DFT results

YSi₂ (P6/mmm) | TPSS | average DOS within approximately ±0.2 eV of the Fermi level 0.570 states/eV per atom | mean Fermi speed 7.166 10⁵ m/s
BiCaLi (P6₃/mmc) | HSE06 | computed band gap 0.48 eV
Pt₂LaSrP₂ (P3̄m1), under biaxial strain of -2% in the (0001) plane | PBEsol | average DOS within approximately ±0.2 eV of the Fermi level 0.295 states/eV per atom | strain energy Es 15.34 meV per atom | mean in-plane stress (negative in compression) -5.766 GPa
Ta3TiW2C3 (P3m1) | SCAN | computed band gap 0.00 eV
Y2C electride (R-3m), +2.25% shear strain between [11-20] and [0001] | r2SCAN | mean distance to the closest neighbouring atom 2.484 Å | minimum distance from C to its nearest neighbors 2.484 Å | distance from C to its farthest first-shell neighbor 2.490 Å
Nb₄Ti (I4/m) | PET-OMat-S (machine-learned potential) | atomic volume 18.1 Å³ per atom
PtK₂C₆N₆ (P3̄1m) | PBEsol | computed lowest direct band-gap energy E_dir 5.759 eV
Sn₂Si₄GeC (Pm) | mBEEF | average DOS within approximately ±0.2 eV of the Fermi level 0.070 states/eV per atom
Pt₃NiCaS₅O₃ (Cm) | PBEsol (remark: not the ground state) | magnetization M 0.00 μB per atom
ZnAg₂Hf₂F₁₄ (C2/m) | EV93 | computed lowest direct band-gap energy E_dir 0.771 eV
ZrV₄C₄ (I4/m) | PET-MAD-S 1.6 (machine-learned potential) | bulk elastic modulus 203 GPa
Ti2ZnGa (P4/mmm), +2.4% biaxial strain in the (001) plane | r2SCAN | unit-cell parameter a 4.099 Å | cell length c 3.707 Å | ρ_calc 6.155 g/cm³ | mean distance to the closest neighbouring atom 2.763 Å | minimum distance from Zn to its nearest neighbors 2.763 Å | distance from Zn to its farthest first-shell neighbor 2.898 Å
Mg4Sn3GeN8 (P1) | TPSSh | computed lowest direct band-gap energy E_dir 2.167 eV
tetragonal TiBaO₃ | MN15 | computed band gap 5.08 eV; vs observed: band gap = 3.55 eV (polycrystal, optical band gap)
CrTi₄N₅ (I4/mmm) | PBEsol | atomic volume 9.1 Å³ per atom
InFeMn (Pnma) | N12 | magnetization M 1.75 μB per atom
Ag₂Au₆Mn (C2/m) | r²SCAN+rVV10 | magnetization M 0.49 μB per atom
FeZr₂Si₂ (C2/m), uniaxial strain ε = -1.5% along [001] | r2SCAN | distance from Si to its farthest first-shell neighbor 2.887 Å | mean lateral strain ε_lat 0.375 %
Cd2Hg4Se3Te3 (P3m1) | PBEsol | ρ_calc 7.224 g/cm³ | mean distance to the closest neighbouring atom 2.714 Å | unit-cell parameter a 4.471 Å | cell length c 21.86 Å | average Hg-site bond length (4 nearest neighbors) 2.742 Å
CuAg7 (Fm-3m) | r2SCAN | average DOS within approximately ±0.2 eV of the Fermi level 0.264 states/eV per atom
CrV₄Si₃ (I4/mcm) | PBEsol | average DOS within approximately ±0.4 eV of the Fermi level 0.781 states/eV per atom
YbOCl (R3̄m), under uniaxial strain of -3% in the [112̄0] direction, other dimensions fixed | HSE06+D3 (remark: 4f levels left out) | computed lowest direct band-gap energy E_dir 6.534 eV | strain energy Es 8.177 meV per atom | uniaxial stress (+ tensile, − compressive) -4.753 GPa
Pd₂BaAs₂ (C2/m), under an applied pressure of 3 GPa | HSE06 (remark: doubtful) | average DOS within approximately ±0.2 eV of the Fermi level 0.351 states/eV per atom
C2H3HgClN (P21/m) | r²SCAN+D3(BJ) | mean first-shell distance at the Hg site 2.269 Å
Ti2WAl2 (C2/m) | PET-OMat-S (machine-learned potential) | bulk elastic modulus 133 GPa
In₂B₂Al₃As₇ (R3m), under biaxial strain of -3% in the (0001) plane | HSE06 | computed band gap 0.19 eV
Hg₂Ba₄AsP₃ (P1), Cm ordering, 31% unlike pairs | HSE06 | computed band gap 0.94 eV
Pt₆Sr₂Si (C2/m), uniaxial strain ε = +3% along [100] | LDA | average DOS within approximately ±0.2 eV of the Fermi level 0.331 states/eV per atom
SnMo₆Ge (P4/mmm) | HSE06 | atomic volume 15.7 Å³ per atom
Zn₂CdMg₃Se₆ (Cm) | r2SCAN | computed band gap 2.28 eV
CdBeSeTe (P4̄m2) | HSE06 | computed band gap 2.10 eV
Co₃Zr (Pm3̄m) | PBEsol | lowest optical phonon frequency at Γ (imaginary shown as negative) 130.0 cm-1